At the PBEsol level, Al₂CuTi (space group R3m, No. 160) shows a density of 4.622 g/cm³, a mean distance to the nearest neighbour of 2.661 Å, a lattice constant a of 2.781 Å, a lattice constant c of 26.61 Å and a mean distance from the Ti site to its 12 nearest neighbours of 2.772 Å.
At the LDA level, Ta3Sn (space group Pm-3n) shows an energy of formation of -0.1 eV per atom.
At the PBEsol level, α-ThSi2-type lanthanum disilicide shows an energy of formation of -0.7 eV per atom. As measured, it has a formation enthalpy of -44.4 kcal/mol (298 K).
According to GW (G₀W₀@LDA), 3C-SiC (space group F-43m) (-3% uniaxial strain along [001], other dimensions held) has a calculated band gap of 1.9 eV. In experiments on unstrained SiC (3C, F-43m), the band gap is 2.2 eV (298 K).
At the HSE06@PBE level, ZnSe (zinc monoselenide) (-2.4% biaxial strain parallel to (001), zero out-of-plane strain) shows a calculated band gap of 2.6 eV. Measurements on unstrained ZnSe (F-43m) find a band gap of 2.8 eV (bulk).
According to PBE, IrRu (space group P3̄m1, No. 164) has a density of states within about 0.2 eV of the Fermi level of 0.889 states/eV per atom and a mean Fermi velocity of 5.211 10⁵ m/s.
At the PBEsol level, AlBPSb (space group P3m1, No. 156) shows a lowest optical phonon at the zone centre (negative if imaginary) of 84.69 cm⁻¹.
According to PET-OMAD-S (machine-learned potential), rhombohedral potassium metaniobate has a bulk modulus of 123 GPa. Measurements on KNbO3 (Amm2) find a bulk modulus of 142 GPa (high-pressure X-ray diffraction).
According to PBEsol, L12 ZrAl3 (space group Pm-3m) has a highest zone-centre vibration of the computed cell of 341.9 cm⁻¹ and an energy of mixing from Zr and Al in the Fm-3m structure of -486.2 meV/atom.
At the PBE level, LiH (lithium hydride) (space group Fm3̄m, No. 225) shows a bulk modulus of 36 GPa. Experiment gives it a bulk modulus of 33.1 GPa (0 K, adiabatic, 7Li isotope).
At the PBEsol level, Cu₂CoAl (space group P4mm, No. 99) shows an energy of formation of -0.2 eV per atom.
According to PBEsol, rock-salt YN (space group Fm-3m) has a bulk modulus of 171 GPa.